Simulation summary

Crystal & Space group & System & Functional & Volume [Å³/atom] & experiment \\
\hline
cubic SnTiO3 & Pm-3m & - & WC & 11.9 & - \\
Ba$_{3}$Hf$_{2}$SnO$_{9}$ & P$\bar{3}$m1, No. 164 & - & DFT-PBEsol & 14.3 & - \\
ZrNbO$_{4}$ & P4/mmm, No. 123 & +2.4% uniaxial deformation along [001] & PET-OMat-S (machine-learned potential) & 11.1 & - \\
Ca$_{3}$WO$_{6}$ & R$\bar{3}$, No. 148 & (0001) biaxial strain, ε = +1% & CHGNet 0.3.0 (machine-learned potential) & 14.5 & unstrained Ca3WO6 (P21/c): volume 12.91 Å³/atom (diffraction) \\
YScInN$_{3}$ & I4mm, No. 107 & (110) biaxial strain, ε = +1.5% & DFT-PBE & 13.5 & - \\
MgSn$_{5}$O$_{6}$ & P4mm, No. 99 & - & SevenNet-0+D3(BJ) (machine-learned potential) & 17.5 & - \\
YIn$_{3}$N$_{4}$ & Cmmm, No. 65 & - & PET-MAD-S 1.6 (machine-learned potential) & 13.1 & - \\
FeNiSi$_{2}$ & P2$_{1}$, No. 4 & (001) biaxial strain, ε = -3% & MACE-MPA-0 (machine-learned potential) & 10.4 & - \\
SrRuSe3 & Pm-3m & - & MS2 & 24.0 & - \\
Li$_{6}$TeO$_{6}$ & R$\bar{3}$, No. 148 & (0001) biaxial strain, ε = +2.4% & DFT-PBE & 10.5 & unstrained Li6TeO6 (R-3): volume 9.70 Å³/atom (diffraction) \\
GaAlN2O8 & C2 & +1.6% biaxial strain in the (001) plane & DFT-PBE & 11.3 & - \\
ordered NaCl$_{0.5}$I$_{0.5}$ & R$\bar{3}$m, No. 166 & - & DFT (LDA) & 25.4 & - \\
LuYO$_{3}$ & P3m1, No. 156 & +0.5% uniaxial deformation along [11$\bar{2}$0] & AM05 & 12.8 & - \\
CaSnF$_{6}$ & R$\bar{3}$, No. 148 & - & DFT-PBE & 18.5 & - \\
SrPbTi$_{2}$O$_{6}$ & P4/mmm, No. 123 & - & PET-OMAD-S (machine-learned potential) & 11.9 & - \\
AgAlS$_{2}$ & P3m1, No. 156 & -1% uniaxial deformation along [1$\bar{1}$00] & AM05 & 17.8 & unstrained AgAlS2 (P3m1): volume 18.14 Å³/atom (diffraction) \\